MEAM (force field) predicts that MnCo4Fe (P6/mmm) has a cell volume per atom of 11.3 A^3/atom.
DFT-PBEsol gives Ga2AgAsTe2 (I-4m2) a c44 of 25.98 GPa, a ν (Hill average) of 0.329, a longitudinal acoustic velocity (polycrystalline average) of 3.749 km s⁻¹, a transverse elastic wave velocity in the polycrystal of 1.892 km s⁻¹ and a Debye temperature from elastic wave velocities of 209.6 K.
SevenNet-0 (machine-learned potential) predicts that ordered Cd0.75Zn0.25S0.75Te0.25 (Pm) has a frequency of the lowest Γ-point optical mode (negative values denote imaginary frequencies) of 43.20 cm-1.
DFT-PBEsol gives Y2La2O4TeSe (Amm2) (biaxially strained by -1% in the (001) plane) a cell volume per atom of 19.1 A^3/atom.
PET-OMAD-S (machine-learned potential) gives ordered TiRhAs0.5P0.5 (P-4m2) (remark: without LO-TO splitting) a maximum zone-center phonon frequency (no LO-TO splitting) of 329 cm-1.
DFT-HSE06 predicts that CaIr2SiP (I4mm) (remark: without LO-TO splitting) has a maximum zone-center phonon frequency (no LO-TO splitting) of 487 cm-1.
r²SCAN+SOC predicts that B1 ZnTe has an electronic density of states near the Fermi level (within about 0.2 eV) of 0.498 states/eV per atom.
HSE03 predicts that Au5Nb (Cmmm) (remark: doubtful: the average over energy may be far from the value at the Fermi level itself, and can even change the other way) has an electronic density of states near the Fermi level (within about 0.2 eV) of 0.679 states/eV per atom.
r²SCAN+D3(BJ) gives BiInSe (P21/m) a direction-averaged hole mass m_h (harmonic mean) of 0.452 m_0.
optB88-vdW gives PtZrBa (P4/nmm) a cell volume per atom of 28.7 A^3/atom.
rev-vdW-DF2 predicts that SnWS3Se (P3m1) has a heat of formation of -0.39 eV atom⁻¹.
DFT-HSE06 predicts that InAl3P3Sb (Pmm2) has a computed E_g of 1.52 eV.
DFT-PBEsol gives Ti2BiNaO6 (Imm2) a frequency of the lowest Γ-point optical mode (negative values denote imaginary frequencies) of -76.92 cm-1, a mean electronic dielectric constant ε_∞ of 7.299 and a directionally averaged long-wavelength refractive index of 2.702. Measurements on Ti2BiNaO6 (alloy, R3c) find a refractive index of 2.321 (film, transmission fringes).
DFT-PBEsol gives ZrTiGe (I4/mmm) a ρλ perpendicular to the c-axis of 11.81 10⁻¹⁶ Ω m², a ρλ figure of merit for c-axis transport of 20.76 10⁻¹⁶ Ω m² and a ν (Hill average) of 0.314.
DFT-PBEsol gives Al2HfSc3C2 (P3m1) a frequency of the lowest Γ-point optical mode (negative values denote imaginary frequencies) of 59.93 cm-1.
DFT-HSE06 predicts that Be4S3O (P-43m) has a computed E_g of 3.52 eV.